| Compound | Space group | Case | Theory | Remark | Result | experiment |
|---|---|---|---|---|---|---|
| alpha-tellurium dioxide | No. 92 | - | diffusion Monte Carlo on cohesion (with LDA's fixed nodes) | - | DMC cohesive energy 3.50 eV per atom | cohesive energy = 3.57 eV per atom (heats of formation) |
| B2Cr2Ir | No. 58 | - | DFT-r2SCAN | - | net magnetization 0.06 μB per atom | - |
| full-Heusler Co2FeGe | - | (111) surface plane | DFT-r2SCAN | - | specific surface energy 2.36 J/m² | - |
| Al7Au3Tm | No. 167 | - | DFT-r2SCAN | - | shear modulus 68 GPa; Young's modulus 171 GPa | - |
| Ge4STe3 | No. 7 | - | r2SCAN+rVV10 | - | crystallographic density Dx 5.62 g/cm³; energy relative to competing phases 65 meV/atom; crystal binding energy relative to isolated atoms 3.42 eV per atom | - |
| La2Rh2Sn | No. 15 | (010) surface plane | DFT-r2SCAN | - | work function 3.32 eV | - |
| TiV3 | P4/nmm | - | DFT-r2SCAN | - | ΔEf 0.01 eV per atom | - |
| O3-NaO2V | - | - | DFT-r2SCAN | the magnetic order is undecided | largest atom-resolved magnetic moment 1.46 Bohr magnetons; μ0M 0.00 T | NaO2V (C2/m): ordered moment = 0.98 μB (powder, for V) |
| AgGa2Tb | No. 63 | (010) surface plane | DFT-r2SCAN | - | specific surface energy 0.94 J/m² | - |
| ZrNiBi | F-43m | - | DFT-r2SCAN | - | shear modulus 45 GPa; Young's modulus 120 GPa | - |
| NbVO4 | P21/c | - | r2SCAN+U | - | largest atom-resolved magnetic moment 1.46 Bohr magnetons; μ0M 0.00 T | - |
| TiVW2 | No. 225 | (111) surface plane | DFT-r2SCAN | - | specific surface energy 3.02 J/m² | - |
| Ti4CN2 | Cmcm | (130) surface | DFT-r2SCAN | - | specific surface energy 2.05 J/m² | - |
| Cl2I2Sn | No. 15 | - | r2SCAN+rVV10 | - | mean atomic volume 38.1 Å³/atom | - |
| FeRh3Al4 | P4/mmm | (110) surface | DFT-r2SCAN | - | specific surface energy 2.09 J/m² | - |
| H6K2O6Ti | No. 148 | - | DFT-r2SCAN | - | net magnetization 0.00 μB per atom | - |
| Cr5Ga | P-3m1 | - | DFT-r2SCAN | - | net magnetization 0.50 μB per atom | - |
| Ca2Cd3Sn6 | No. 63 | - | DFT-r2SCAN | - | net magnetization 0.00 μB per atom | - |
| Al5LiS8 | No. 216 | - | diffusion Monte Carlo on cohesion (with LDA's fixed nodes, against r2SCAN) | - | DMC correction to the cohesive energy 0.00 eV per atom | - |
| CaMn2SnO6 | R3 | - | derived from the RPA on the spins' coupling (on r2SCAN+U's orbitals) | - | EFM − E_AFM for the lowest antiparallel configuration (RPA) 19 meV per magnetic atom | - |
| Al2Cu2SeTe3 | No. 5 | - | the RPA on the bulk modulus (on r2SCAN's orbitals) | - | bulk modulus in the random-phase approximation 64.3 GPa | - |
| SnTi5 | No. 65 | (131) surface plane | DFT-r2SCAN | - | work function 4.22 eV | - |
| Ba4P2O | Pbca | no spin | DFT-r2SCAN | - | ΔEf -1.69 eV per atom | - |
| tetragonal Na3PS4 | P-421c | - | derived from diffusion Monte Carlo on cohesion (with LDA's fixed nodes) and from the RPA on formation and cohesion (on r2SCAN's orbitals) | - | cohesive energy missed by the RPA 0.08 eV per atom | - |